PET-MAD-S 1.6 (machine-learned potential) predicts that rhombohedral Tl4SnSe8 (R3m) has a volume of 29.0 Å³ per atom. DFT (r2SCAN) predicts that rhombohedral In3IrO (R-3c) has a volume of 17.7 Å³ per atom. DFT-PBEsol gives rhombohedral Co4NiVS8 (R3m) (biaxial ε∥ = +2%, (0001) plane) a volume of 14.5 Å³ per atom. DFT-PBEsol gives LaY2O4 (Cmcm) (-1.5% biaxial strain in the (001) plane) a volume of 14.2 Å³ per atom. r²SCAN+rVV10 predicts that wurtzite magnesium telluride has a volume of 33.4 Å³ per atom. Experiment gives it a volume of 33.00 Å³/atom (diffraction). PET-OMAD-S (machine-learned potential) gives tetragonal CaGeTe2 (P4/mmm) a volume of 28.6 Å³ per atom. HSE12 predicts that orthorhombic Ta3W3Ti2 (Immm) (under 16 GPa pressure) has a volume of 15.8 Å³ per atom. DFT (r2SCAN) gives trigonal VMoP2 (P-3m1) a volume of 13.9 Å³ per atom.